CaSi2 (space group Pnma) by HSE06@PBE -> calculated smallest direct gap 0.949 eV
orthorhombic W₃TeO₁₂ (space group Pmmm) by DFT (PBE) -> calculated smallest direct gap 1.380 eV
orthorhombic Hf₂ZrSiO₈ (space group Pmm2) by PBE+U -> calculated smallest direct gap 1.685 eV
cubic ordered Al₀.₇₅Ga₀.₂₅As (space group P-43m), +1.5% biaxial strain in the (111) plane by GW (G₀W₀@PBE) -> calculated smallest direct gap 1.639 eV; vs lab value: unstrained Al0.75Ga0.25As (alloy, F-43m): smallest direct gap = 2.42 eV (300 K, Schottky barrier photoresponse)
InAlO3 (space group Imma), +2% biaxial strain in the (010) plane, other dimensions held by HSE06@PBE -> calculated smallest direct gap 2.959 eV
orthorhombic Mg₂CrMoO₈ (space group Amm2) by HSE03 -> calculated smallest direct gap 3.565 eV
tetragonal ditantalum pentoxide (space group I4/mmm) by HSE06@PBE -> calculated smallest direct gap 3.459 eV; vs lab value: Ta2O5 (Amm2): band gap = 4.0 eV (powder, diffuse reflectance)
CdInAlS₄, sheet by TPSS -> calculated smallest direct gap 1.180 eV